DFT (r2SCAN) gives LiBO2 (R32, #155) a density of 2.44 g cm⁻³, a decomposition energy ΔEd (compound minus competing phases) of 99 meV atom⁻¹ and a cohesive energy (E_coh) of 5.83 eV/atom. When LiBO2 (phase not stated) is measured, the density is 2.18 g/cm³ (298 K, monoclinic).
DFT (r2SCAN) gives Li2Cu7S6 (P3m1, #156) a density of 4.67 g cm⁻³, a decomposition energy ΔEd (compound minus competing phases) of 56 meV atom⁻¹, a cohesive energy (E_coh) of 3.67 eV/atom and a total DOS at the Fermi energy of 0.48 per eV per atom.
DFT (r2SCAN) gives BaCdS2 (Pnma, #62) a magnetic moment of 0.00 μB per atom.
DFT (r2SCAN) predicts that GdBi2O4I (P4/mmm) has a density of 8.46 g cm⁻³, a decomposition energy ΔEd (compound minus competing phases) of -67 meV atom⁻¹ and a cohesive energy (E_coh) of 4.71 eV/atom.
r2SCAN+U gives Ni6MnO7 (R-3, #148) an average volume per atom of 9.4 A^3/atom.
r2SCAN+rVV10 predicts that Cs4RaNp3O12 (Amm2, #38) has a density of 7.15 g cm⁻³, a decomposition energy ΔEd (compound minus competing phases) of 39 meV atom⁻¹ and a cohesive energy (E_coh) of 5.55 eV/atom.
hybrid DFT (HSE06) predicts that KCu2NbS4 (Ama2, #40) has a calculated band gap of 2.73 eV.
DFT (PBE) gives LiCa2MnH6 (Fm-3m) an E_f of -0.47 eV/atom.
DFT (r2SCAN) predicts that NaLi2LaBi2 (P-3m1, #164) has a bulk modulus of 37 GPa.
DFT (r2SCAN) gives TlMo3S3 (P6_3/m, #176) a decomposition energy ΔEd (compound minus competing phases) of -29 meV atom⁻¹.
PBE+TS predicts that C6Cl6 (P-1, #2) (scheme: TS, parts: molecules) has a volume in PBE+TS of 19.92 Å³ per atom and a lattice energy in PBE+TS of 92.5 kJ/mol.
hybrid DFT (HSE06) gives Zn3As2 (P42/nmc) an E_f of -0.20 eV/atom. As measured, Zn3As2 (I41/acd) has a formation enthalpy of -136.4 kJ/mol (emf of a molten-salt cell).
DFT (r2SCAN) gives AuTl (P6/mmm, #191) an average volume per atom of 26.3 A^3/atom.
DFT (r2SCAN) predicts that Pb7Th3Si6O25 (P3) has an average volume per atom of 14.9 A^3/atom.
hybrid DFT (HSE06) predicts that K2NiI6 (Fm-3m, #225) has a calculated band gap of 0.00 eV.
r2SCAN+rVV10 predicts that RbScF4 (Pmmn, #59) has a magnetic moment of 0.00 μB per atom.
r2SCAN+rVV10 predicts that CsAlGe2O6 (I4_1/a, #88) has a calculated direct gap Eg^dir of 4.49 eV.
DFT (PBE) predicts that TiNb3 (P4/mmm) has an average volume per atom of 17.9 A^3/atom.
DFT (PBE) gives ZrFeCo (Imma, #74) a maximum local moment m_max of 1.85 Bohr magnetons, a μ_0M_s of 0.58 T, an absolute DOS spin polarization at EF of 42 % and a magnetic energy difference ΔE = E_other − EFM (lowest-energy other order) of 3 meV per magnetic atom.
DFT (r2SCAN) gives ThNi2Al3 (P6/mmm, #191) a density of 7.28 g cm⁻³, a decomposition energy ΔEd (compound minus competing phases) of -43 meV atom⁻¹, a cohesive energy (E_coh) of 5.00 eV/atom and a total DOS at the Fermi energy of 0.41 per eV per atom.
PBE0 gives matlockite (PbClF) (P4/nmm) an E_f of -1.87 eV/atom. When PbClF (P4/nmm) is measured, the formation enthalpy is -534.7 kJ/mol (298 K).
DFT (r2SCAN) predicts that RuOs8Pd (P3m1, #156) (spin-unpolarized) has an average volume per atom of 14.1 A^3/atom.
DFT (r2SCAN) predicts that AgCuFe2Te4 (Pm, #6) has a maximum local moment m_max of 3.41 Bohr magnetons, a μ_0M_s of 0.00 T and a magnetic energy difference ΔE = E_other − EFM (lowest-energy other order) of -312 meV per magnetic atom.
r2SCAN+U predicts that Rb2CrBr4 (P4/mmm) has a density of 3.34 g cm⁻³ and a decomposition energy ΔEd (compound minus competing phases) of 17 meV atom⁻¹.